Calculated properties

ScGa2Al3N6 (Cm), neutral Al vacancy (site 1 of 3), 36-atom cell by DFT-r2SCAN -> calculated maximum gap around the Fermi energy 2.138 eV, calculated HOMO-LUMO energy gap ΔEHL 0.409 eV
MoNbCN (P3m1) by DFT-PBE -> incompressibility 315 GPa
Al2GaInP4 (P3m1), Si_P (next to 4 Al), 25% Si by r2SCAN+D3(BJ) (remark: doubtful) -> cell spin magnetic moment 0.306 μB, maximum local spin moment 0.086 μB
Pb3La5Cl (P63/mcm), Si_Pb, 1 in 12 by DFT-r2SCAN -> unit-cell edge length a 9.698 angstrom, unit-cell parameter c 6.961 angstrom, mean dopant–neighbour distance over the 13 closest atoms 3.603 angstrom, relative change in volume per atom -1.220 %
WFe (Pm-3m) by EAM (force field) -> volume per atom 13.5 A^3/atom
FeSeS (Pmn21) by MACE-MPA-0 (machine-learned potential) -> ΔEf -0.40 eV per atom
ordered Sb2S0.5Se2.5, v_Se⁰ (site 2 of 3) in a sheet, 20-atom cell, from the pure elements by TPSS (remark: doubtful: it includes the strain energy of another functional's geometry) -> defect formation enthalpy ΔHf 1.33 eV
gamma-AlH3, (010) face, 11.0 Å film by HSE06@PBE -> ionization potential 6.96 eV
MnP-type PdSi (Pnma) by PET-OMat-S (machine-learned potential) -> volume per atom 15.1 A^3/atom; vs lab value: volume = 14.65 Å³/atom (diffraction)
Ta2O5 (Cmmm), F_O (site 2 of 3), 20% F by DFT-PBE (remark: doubtful: the moment doesn't fit the electron count, so bands are partly filled on this k-mesh) -> cell spin magnetic moment 0.877 μB, maximum local spin moment 0.528 μB
zinc-blende AlP (F-43m) by DFT-PBE -> volume per atom 20.9 A^3/atom
ordered GaP0.5As0.5 (C2/m), (100) face, 19.7 Å film by DFT-PBE -> nearest-neighbor distance averaged over all atoms 2.391 angstrom, vertical distance between the film's topmost and bottommost nuclei 18.31 angstrom, shortest interatomic distance 2.234 angstrom
NbNaO2 (P63/mmc), (11-20) face, 7.4 Å film by revPBE -> ionization potential 1.94 eV
tetragonal Pt2Si by revPBE -> ΔEf -0.64 eV per atom; vs lab value: formation enthalpy = -213 kJ/mol (298 K)
NiPtGe2 (Pmn21), (100) face, 5.4 Å film by DFT-PBEsol -> density of states N(E) averaged over approximately EF ± 0.2 eV 0.540 states/eV per atom
MoP (P-6m2), (11-20) face, 9.6 Å film by PET-OMAD-S (machine-learned potential) -> surface formation energy 2.54 J/m^2